* diaspore (AlO(OH)) (Pnma): r²SCAN+rVV10 volume per atom 7 Å³ per atom; vs measured: volume = 7.38 Å³/atom (diffraction)
* columbite-(Mn) (MnNb2O6): BLYP (remark: in its own antiferromagnetic order) magnetic moment 0.0 Bohr magnetons per atom
* monoclinic Cu2GeS3, with r2SCAN cell and atomic positions: PBE0 theoretical band-gap energy 1.8 eV; vs measured: band gap = 1.59 eV (exciton photoluminescence)
* Ag (Fm-3m): PET-OMAD, Reuss's bound at 300 K, on a structure that the potential relaxed and DFT didn't bulk modulus B 107 GPa; vs measured: bulk modulus = 103.6 GPa (fcc, 298 K)
* PtTe (R-3m): PBE+D3 lattice constant a 3.972 Å, unit-cell parameter c 19.628 Å; vs measured: a = 3.953, c = 19.794 Å (single crystal, 200 K, single-crystal X-ray diffraction)
* K2PdSe10 (No. 55), structure relaxed with r2SCAN+rVV10: G0W0@r²SCAN, plus r²SCAN's shift by spin-orbit coupling theoretical band-gap energy 1.8 eV
* CsVO3 (No. 57): r²SCAN+rVV10 volume per atom 19 Å³ per atom; vs measured: volume = 19.11 Å³/atom (diffraction)
* hcp Mg (P63/mmc): OFR2 volume per atom 22 Å³ per atom; vs measured: volume = 23.79 Å³/atom (diffraction)
* spinel MnFe2O4: r²SCAN+D3 (remark: D3 may have made this false) bulk modulus B 174 GPa; vs measured: bulk modulus = 185 GPa (spinel)
* ZrS3 (P21/m): PBE+D3 volume per atom 20 Å³ per atom
* zinc-blende AlAs (No. 216): rev-vdW-DF2 (remark: without LO-TO splitting) highest Γ-point phonon frequency 349 cm^-1; vs measured: highest zone-centre phonon = 363 cm⁻¹ (zinc blende, Raman)
* Cs2Ag2TiS4 (No. 132), structure relaxed with r2SCAN+rVV10: HISS theoretical band-gap energy 2.7 eV; vs measured: band gap = 2.44 eV (optical absorption)